Q: What does PBEsol give for CaMg₃O₄ (Pm3̄m, #221)?
A: The volume per atom is 10.7 Å^3/atom.

Q: What does PET-OMAD-S (machine-learned potential) give for Ga₂InP₃ (P3m1, #156)?
A: The volume per atom is 21.9 Å^3/atom.

In experiments on NiSi2 (Fm-3m) at ambient pressure, the volume is 13.17 Å³/atom (diffraction).
Task: estimate the CHGNet 0.3.0 (machine-learned potential) result for NiSi2 (Fm-3m) (at 20 GPa).
Answer: volume per atom 11.9 Å^3/atom

Q: What does PBE give for In₂NAs (P4̄m2, #115)?
A: The volume per atom is 21.9 Å^3/atom.

Measurements on Cs2NaInF6 (Fm-3m) find a volume of 17.65 Å³/atom (diffraction).
Q: What does PBEsol give for double perovskite Cs₂NaInF₆?
A: The volume per atom is 17.5 Å^3/atom.

Q: What does LDA give for Sn₂GeSi (P4̄m2, #115) (biaxial ε∥ = +1.2%, (001) plane)?
A: The volume per atom is 26.9 Å^3/atom.

Experiment gives unstrained Pt (Fm-3m) a volume of 15.09 Å³/atom (diffraction).
Q: What does PBE give for Pt (Fm-3m) (+3% biaxial strain in the (001) plane)?
A: The volume per atom is 15.8 Å^3/atom.

Task: estimate the MS2 result for B₂SbP (P4̄m2, #115).
Answer: volume per atom 14.4 Å^3/atom